Computed values

formula & symmetry & system & theory & result & observed \\
\hline
HfZr$_4$N$_6$ & #63 & (001) surface plane & r²SCAN & CH$_4$ adsorption energy ΔE$_{ads}$ in the molecular state from r2SCAN -0.23 eV & - \\
Zr2SeS & P42/n & - & a learned potential, on slabs that it relaxed and DFT didn't & average surface energy of the equilibrium crystal shape from slabs relaxed with a machine-learned potential rather than DFT 0.73 J/m²; area fraction of the dominant facet family in the Wulff shape (MLIP-relaxed slabs, no DFT relaxation) 37 %; Wulff shape flatness (MLIP-relaxed slabs, no DFT relaxation) 1; elongation of the Wulff construction from slabs optimized with a machine learning interatomic potential but not with DFT 1.14; Wulff particle sphericity Ψ (surface slabs relaxed by a machine-learning force field, not DFT) 0.89 & - \\
cubic antiperovskite Mg$_3$SbN & - & - & HSE06 with spin-orbit coupling & calculated bandgap 1.27 eV & Mg3SbN (Pm-3m): smallest direct gap 1.3 eV (film, 295 K, optical absorption onset) \\
Tl2Si4O9 & P63/m & - & HSE06 & calculated minimum vertical gap between the valence and conduction bands 4.48 eV & - \\
BaLa2ZnTe5 & I4/mcm & neutral Te vacancy, Te-rich & r2SCAN+rVV10 & defect formation energy 1.70 eV & - \\
Mg$_3$Ga$_6$As$_8$ & #111 & - & r²SCAN & cell volume per atom 23.1 Å³/atom & - \\
Ag$_{23}$SbBAs$_7$S$_{32}$ & #8 & - & r2SCANh & calculated bandgap 1.66 eV & - \\
BaCu$_3$PaSe$_5$ & #12 & (10-1) surface plane & r²SCAN & surface energy 0.30 J/m² & - \\
MgAu$_2$HfO$_4$ & #57 & - & r²SCAN & total magnetic moment per atom 0.00 μB per atom & - \\
Rb$_2$Hf$_3$Te$_7$ & #176 & (10-11) surface plane & r2SCAN+rVV10 & surface energy 0.43 J/m² & - \\
Ba$_5$NiPd$_3$Zn & #36 & - & r²SCAN & modulus of rigidity (G) 12 GPa; E 32 GPa & - \\
In2Ga4Al2SbAs7 & Pm & - & HSE06 & calculated minimum vertical gap between the valence and conduction bands 1.19 eV & - \\
Zr$_3$O$_3$N$_2$ & #2 & - & PBEsol & total magnetic moment per atom 0.00 μB per atom & - \\
Cd3ZnO4 & Pmn21 & - & r2SCAN+rVV10 & cell volume per atom 12.6 Å³/atom & - \\
MnInGa2O6 & P-1 & - & HSE06 & calculated minimum vertical gap between the valence and conduction bands 3.24 eV; mass per unit volume 5.74 g/cm3; formation energy with respect to competing phases 15 meV atom⁻¹ & - \\
LiMg$_2$AlTeSe$_2$S & #166 & - & r²SCAN & mass per unit volume 3.62 g/cm3; formation energy with respect to competing phases 83 meV atom⁻¹; cohesive energy per atom 3.60 eV per atom & - \\
CdBeTe$_2$ & #115 & - & r²SCAN & cell volume per atom 28.5 Å³/atom & - \\
BaMgPbAs$_2$ & #166 & - & HSE06 & calculated minimum vertical gap between the valence and conduction bands 0.40 eV & - \\
BaHf6N8 & P2/m & - & r2SCAN+rVV10 & modulus of rigidity (G) 94 GPa; E 239 GPa & - \\
Mg$_2$HfSn$_2$Se$_8$ & #19 & - & r2SCAN+rVV10 & total magnetic moment per atom 0.00 μB per atom & - \\
ScSbF$_8$ & #12 & - & r²SCAN & total magnetic moment per atom 0.00 μB per atom & - \\
ScTaGe & #129 & - & r²SCAN & formation enthalpy -0.67 eV per atom & - \\
HfGa$_7$Sb$_8$ & #216 & - & r2SCAN+rVV10 & cell volume per atom 29.5 Å³/atom & - \\
Ag3Au6Zn & P21/m & - & r²SCAN & modulus of rigidity (G) 24 GPa; E 69 GPa & - \\